DFT results

Formula  Space group  Case  measured  Method  Remark  Result
monoclinic Cu11Co  #12  +4.5% biaxial strain in the (010) plane  -  r²SCAN  -  V/N 12.1 Å³ per atom
rhombohedral NiSrF6  #148  -  -  M06-SX  -  computed smallest direct gap 5.278 eV
C4O6  P21/c  -  -  DFT-LDA  doubtful: it includes the strain energy of another functional's geometry  formation energy -0.93 eV atom⁻¹
hexagonal CaSrNI  #186  -  -  r²SCAN  -  computed Eg 2.53 eV
rhombohedral TiMgO3  #167  -  TiMgO3 (R-3): formation enthalpy = -1570 kJ/mol, or -3.26 eV/atom (298 K, Kubaschewski's thermochemical tables)  GGA-PBEsol  -  formation energy -2.91 eV atom⁻¹
LaBaO2Br  I4mm  on the lattice of LaPbO2Br  -  r²SCAN  -  B0 53 GPa
Fe6PtPdNi2  P4mm  -3% biaxial strain in the (001) plane  -  GGA-PBEsol  -  V/N 12.0 Å³ per atom
orthorhombic NiPdPtFe5  #74  -  -  GAM  -  near-Fermi-level density of states (DOS, window half-width ≈ 0.4 eV) 0.866 states/eV per atom; spin polarisation near the Fermi level -68.64 %; maximum atom-resolved spin moment 2.924 μB
NbCoCu4  F-43m  on the lattice of NbIrCu4  -  GGA-PBEsol  -  maximum atom-resolved spin moment 0.380 μB; isotropic Poisson ratio (VRH) 0.321; aggregate compressional wave velocity VP 5.331 km s⁻¹; transverse sound velocity vt of the polycrystalline aggregate 2.736 km s⁻¹; θD from the mean sound velocity 393.4 K; spin polarisation near the Fermi level 10.91 %
tetragonal AuFe2Y3  #123  -  -  GGA-PBEsol  doubtful: the cell's symmetry or starting geometry may have kept it from a lower structure  stiffness matrix element C13 63.75 GPa; stiffness matrix element C33 131.9 GPa; stiffness matrix element C44 23.13 GPa; maximum atom-resolved spin moment 2.180 μB
tetragonal AlErP2O8  #119  -  -  GGA-PBEsol  doubtful: the run may have ended in a false, metastable or unconverged electronic or spin state  formation energy -2.66 eV atom⁻¹
tetragonal RhZnSi2  #129  +4.5% uniaxial strain along [010]  -  HSE  -  computed Eg 0.00 eV
rhombohedral BN  -  at 4.5 GPa  -  optB88-vdW  -  effective mass of electrons 0.48 m0
rhombohedral COS  #160  -  -  PBEsol+D3(BJ)  -  stiffness matrix element C33 33.52 GPa; stiffness matrix element C44 2.32 GPa; isotropic Poisson ratio (VRH) 0.264
rhombohedral CuPdPt2Mg4  #166  -  -  PET-OMat-S (machine-learned potential)  -  B0 100 GPa
rhombohedral YNaO2  #166  -  a = 3.405, c = 16.601 Å (powder XRD)  GGA-PBEsol  -  D_calc 4.372 g/cm3; mean nearest-neighbour distance 2.336 angstrom; lattice parameter a 3.387 angstrom; cell parameter along the c axis 16.51 angstrom; mean distance between the yttrium site and the 6 closest atoms 2.275 angstrom
cubic CH4  #217  at 0.5 GPa  -  rVV10  without LO-TO splitting  ω_max(Γ) 3072 cm^-1
orthorhombic Bi2Cu2AuNi3  #38  -  -  GGA-PBEsol  -  formation energy 0.15 eV atom⁻¹
Ba2ScAgO4  P4/mmm  -  -  GGA-PBEsol  -  B0 92 GPa
cubic WYF6  #225  -  -  CHGNet 0.3.0 (machine-learned potential)  -  V/N 20.1 Å³ per atom
orthorhombic TaAlO4  #36  -  -  HSE  -  computed smallest direct gap 4.775 eV
monoclinic SnGeSTe  #6  +3% uniaxial strain along [010]  -  TM  -  computed Eg 0.54 eV
rhombohedral H6VO3F3  #160  -  -  LDA+U  -  maximum atom-resolved spin moment 1.839 μB
tetragonal SnCuSb2  #122  at 1.5 GPa  -  BEEF-vdW  -  V/N 30.4 Å³ per atom